Calculated properties

Compound & Symmetry & Case & experiment & Theory & Result \\
\hline
Ta5Ga2C3 & R-3m & - & - & r2SCAN & unit-cell parameter a 3.100 angstrom; cell length c 48.91 angstrom; volumetric mass density 13.22 g/cm³; mean distance to the closest neighbouring atom 2.313 angstrom \\
Cd$_{2}$As$_{3}$I & C2/c & +2% biaxial strain in the (010) plane & Cd2As3I (C2/c): a = 8.436, b = 9.594, c = 7.952 Å (diffraction structure refinement, on the paper's own axes) & r2SCAN & unit-cell parameter a 8.695 angstrom; lattice parameter b 9.524 angstrom; cell length c 8.213 angstrom; volumetric mass density 5.725 g/cm³; mean distance to the closest neighbouring atom 2.621 angstrom; minimum first-shell distance around Cd 2.691 angstrom \\